Computed values

[HSE06@PBE] Ga3Al2P5 [Cm], neutral Ga-on-Al antisite (site 1 of 2), 30-atom cell (remark: doubtful): calculated maximum gap around the Fermi energy = 2.218 eV
[PBEsol] zirconium(IV) selenide (ZrSe2) [P2_1/c, monoclinic], N(Se) defect (4-fold site), 1 in 16: calculated maximum gap around the Fermi energy = 0.501 eV, calculated energy gap between occupied and unoccupied states = 0.000 eV [experiment: undoped ZrSe2 (P-3m1): band gap = 1.18 eV]
[PBE] β-disodium disulfide, under +1% of biaxial strain in the (0001) plane: calculated maximum gap around the Fermi energy = 1.293 eV, calculated energy gap between occupied and unoccupied states = 1.293 eV
[PBE0] SnSSe [C2]: calculated maximum gap around the Fermi energy = 2.036 eV, calculated energy gap between occupied and unoccupied states = 2.036 eV [experiment: SnSSe (alloy, P-3m1): band gap = 1.59 eV (nanostructure, diffuse reflectance)]
[PBE] otavite (cadmium(II) carbonate), Ga(Cd) defect, 25% Ga: calculated maximum gap around the Fermi energy = 1.245 eV, calculated energy gap between occupied and unoccupied states = 0.000 eV
[HSE06] ScAlGa2N4 [R3m], under +0.8% of biaxial strain in the (0001) plane: calculated maximum gap around the Fermi energy = 2.446 eV, calculated energy gap between occupied and unoccupied states = 2.446 eV
[PBEsol] GeO6Si2 [C2, monoclinic], Ga(Si) defect, 1 in 8: calculated maximum gap around the Fermi energy = 4.361 eV, calculated energy gap between occupied and unoccupied states = 0.028 eV
[LAK] Ca4OPSb [I4mm, tetragonal]: calculated maximum gap around the Fermi energy = 1.631 eV, calculated energy gap between occupied and unoccupied states = 1.631 eV
[PBE] boron nitride (BN) [Cmc2_1, orthorhombic], B(i)^{0} defect, under +1% of biaxial strain in the (11-20) plane, 32-atom cell: calculated maximum gap around the Fermi energy = 1.624 eV, calculated energy gap between occupied and unoccupied states = 0.000 eV [experiment: undoped BN (hexagonal, P63/mmc): band gap = 5.97 eV (bulk)]
[PBEsol] ordered Hf0.5Ti0.5O2 [P2_12_12, orthorhombic], Va(O)^{0} defect (next to 2 Hf and 1 Ti), 24-atom cell: calculated maximum gap around the Fermi energy = 2.455 eV, calculated energy gap between occupied and unoccupied states = 0.258 eV [experiment: Hf0.5Ti0.5O2 (orthorhombic, Pbcn): optical gap = 3.42 eV (nanostructure, nanocrystalline sputtered film, allowed indirect transition, optical transmission)]
[TPSS] ordered Sc0.625Al0.375N [P-6m2, hexagonal], Va(N)^{0} defect (site 4 of 5), 48-atom cell: calculated maximum gap around the Fermi energy = 0.988 eV, calculated energy gap between occupied and unoccupied states = 0.000 eV
[HSE06@PBE] GeSiS4 [I-4], P substituting for S, 1 in 20 (remark: doubtful): calculated maximum gap around the Fermi energy = 1.720 eV
[r²SCAN+D3(BJ)] ordered MgGa0.5Al1.5O4 [R-3m, rhombohedral], Va(O)^{0} defect (next to 3 Al and 1 Mg), 28-atom cell: calculated maximum gap around the Fermi energy = 2.772 eV, calculated energy gap between occupied and unoccupied states = 2.772 eV
[HSE06] MgHgS2 [P-4m2]: calculated maximum gap around the Fermi energy = 2.103 eV, calculated energy gap between occupied and unoccupied states = 2.103 eV
[HSE06] Al2GaIn3N6 [P1, triclinic]: calculated maximum gap around the Fermi energy = 2.077 eV, calculated energy gap between occupied and unoccupied states = 2.077 eV
[RPBE] Ba2TiPbO6 [Fm-3m], neutral Ba vacancy, 30-atom cell (remark: doubtful: the moment doesn't fit the electron count, so bands are partly filled on this k-mesh): calculated maximum gap around the Fermi energy = 1.434 eV, calculated energy gap between occupied and unoccupied states = 0.000 eV
[PBE] t-hafnium(IV) oxide, Va(O)^{0} defect, 48-atom cell: calculated maximum gap around the Fermi energy = 2.565 eV, calculated energy gap between occupied and unoccupied states = 1.421 eV [experiment: undoped HfO2 (monoclinic, P21/c): band gap = 5.7 eV]
[PBE] Ag2Cl5Na3 [C2/m, monoclinic], Mg(Na) defect (site 1 of 2), 1 in 9: calculated maximum gap around the Fermi energy = 2.345 eV, calculated energy gap between occupied and unoccupied states = 0.000 eV
[mBJ] AlBi3O6 [R3, rhombohedral]: calculated maximum gap around the Fermi energy = 3.256 eV, calculated energy gap between occupied and unoccupied states = 3.256 eV
[r2SCAN] N7Sc4Y3 [C2/m, monoclinic], Zr(Sc) defect (site 1 of 2), 1 in 12: calculated maximum gap around the Fermi energy = 0.432 eV, calculated energy gap between occupied and unoccupied states = 0.000 eV
[PBE] Mg4GeSiO8 [P3m1], neutral Mg vacancy (site 2 of 2), 28-atom cell: calculated maximum gap around the Fermi energy = 3.507 eV, calculated energy gap between occupied and unoccupied states = 0.000 eV
[r²SCAN+D3(BJ)] ordered Ga0.5Al0.5P0.75As0.25 [Pm, monoclinic], As(i)^{0} defect, 32-atom cell: calculated maximum gap around the Fermi energy = 0.288 eV, calculated energy gap between occupied and unoccupied states = 0.000 eV
[PBEsol] Al3Ga2InN6 [P3m1, trigonal], Ge(Ga) defect (site 1 of 2), 1 in 6: calculated maximum gap around the Fermi energy = 0.393 eV, calculated energy gap between occupied and unoccupied states = 0.000 eV
[optB86b-vdW+U] CrGaO3 [R3c, rhombohedral], Ge(Ga) defect, 25% Ge: calculated maximum gap around the Fermi energy = 2.624 eV, calculated energy gap between occupied and unoccupied states = 0.000 eV